First-principles data

compound	space group	system	experiment	functional	result
Ge₃C	R3m	at a pressure of 12 GPa	-	GGA-PBE	lattice constant a 3.492 Å; length of lattice vector c 17.98 Å; mass per unit volume 6.032 g cm⁻³; average nearest-neighbor distance 2.078 Å; shortest C nearest-neighbour distance 1.964 Å; distance from carbon to the furthest atom in its first coordination sphere 2.091 Å
BaMoS₄	I4₁/a	-	-	r²SCAN	lattice constant a 6.485 Å; length of lattice vector c 16.33 Å; mass per unit volume 3.496 g cm⁻³; average nearest-neighbor distance 2.364 Å; shortest Ba nearest-neighbour distance 3.246 Å; distance from barium to the furthest atom in its first coordination sphere 3.324 Å
SnGe3Si2N8	Pm	+0.5% biaxial strain in the (010) plane	-	GGA-PBE	lattice constant a 8.077 Å; unit-cell parameter b 3.091 Å; length of lattice vector c 8.179 Å; mass per unit volume 4.715 g cm⁻³; average nearest-neighbor distance 1.815 Å; shortest Ge nearest-neighbour distance 1.853 Å
alpha-Ga₂O₃	R3̄c	(0001)-plane biaxial strain: +2%	unstrained Ga2O3 (α, R-3c): a = 4.98, c = 13.43 Å, density = 6.4 g/cm³	GGA-PBEsol	lattice constant a 5.106 Å; length of lattice vector c 13.26 Å; mass per unit volume 6.238 g cm⁻³; average nearest-neighbor distance 1.953 Å; shortest O nearest-neighbour distance 1.953 Å; distance from oxygen to the furthest atom in its first coordination sphere 2.098 Å
Sr₂SnZrS₂O₄	I4/m	-	-	LDA	lattice constant a 5.719 Å; length of lattice vector c 9.970 Å; mass per unit volume 5.228 g cm⁻³; average nearest-neighbor distance 2.303 Å
NiCo₂B	Pnma	-	-	GGA-PBEsol	lattice constant a 5.154 Å; unit-cell parameter b 6.528 Å; length of lattice vector c 4.299 Å; mass per unit volume 8.604 g cm⁻³; average nearest-neighbor distance 2.013 Å; shortest Ni nearest-neighbour distance 2.011 Å
ferroelectric LiTaO₃	-	(0001)-plane biaxial strain: -3%	unstrained LiTaO3 (3m, R3c): density = 7.45 g/cm³ (single crystal); unstrained LiTaO3 (R3c): a = 5.151, c = 13.775 Å (synchrotron powder X-ray diffraction)	GGA-PBEsol	lattice constant a 4.990 Å; length of lattice vector c 14.05 Å; mass per unit volume 7.757 g cm⁻³; average nearest-neighbor distance 1.921 Å; shortest Li nearest-neighbour distance 1.965 Å; distance from lithium to the furthest atom in its first coordination sphere 2.225 Å
Nb₄CN₃	Imm2	uniaxial [010] strain of +1.2%	-	GGA-PBEsol	lattice constant a 2.951 Å; unit-cell parameter b 11.52 Å; length of lattice vector c 5.108 Å; mass per unit volume 8.138 g cm⁻³; average nearest-neighbor distance 2.227 Å; shortest C nearest-neighbour distance 2.224 Å